Simulation summary

Calculations on wurtzite cadmium(II) selenide (space group #186) (+2% biaxial strain in the (10-10) plane) with r²SCAN yield a volume of 29.4 Å³/atom. As measured, unstrained CdSe (P63mc) has a volume of 28.05 Å³/atom (diffraction).

Calculations on LiZrSe₂ (lithium zirconium selenide) (space group #164) (+0.75% uniaxial strain along [0001]) with MACE-MPA-0 (machine-learned potential) yield a volume of 20.4 Å³/atom.

Calculations on HgAlSe (mercury aluminum selenide) (space group #187) with PBEsol yield a volume of 26.5 Å³/atom.

With LDA, we obtain for Be2Si2P3As (space group C2) a volume of 16.7 Å³/atom.

Calculations on ordered MgAl₀.₅Ga₁.₅O₄ (space group #166) with HSE06 yield a volume of 10.1 Å³/atom.

With r²SCAN, we obtain for intermetallic Ni₂Ga₂Sn (space group #164) (-3% biaxial strain in the (0001) plane) a volume of 14.7 Å³/atom.

With r²SCAN, we obtain for intermetallic LiTiIrSn (space group #216) a volume of 15.4 Å³/atom.

With PET-OMAD-S (machine-learned potential), we obtain for ordered MgS₀.₂Se₀.₈ (space group #71) a volume of 19.6 Å³/atom.

Calculations on BaAgAuTe₂ (barium silver gold telluride) (space group #67) with PBEsol yield a volume of 28.8 Å³/atom.

With HSE06, we obtain for Zr₆CSb (space group #148) a volume of 20.9 Å³/atom.

Calculations on AuBiO4 (space group I-4) with r²SCAN yield a volume of 16.0 Å³/atom.

With r²SCAN, we obtain for BeCu₂BrCl₃ (space group #8) a volume of 21.0 Å³/atom.

With PET-OMAD-S (machine-learned potential), we obtain for LaZrSi (space group P4/nmm) a volume of 24.1 Å³/atom.

Calculations on BeGaAlSe4 (space group I-4) (+0.8% biaxial strain in the (001) plane) with PET-OMAD-S (machine-learned potential) yield a volume of 22.1 Å³/atom.

Calculations on SrCuSeF (space group #129) with HISS yield a volume of 18.3 Å³/atom. Experimentally, it has a volume of 18.25 Å³/atom (diffraction).

Calculations on alpha-cesium lead trichloride with HSE06 yield a volume of 37.1 Å³/atom. In experiments on CsPbCl3 (Pm-3m), the volume is 35.22 Å³/atom (diffraction).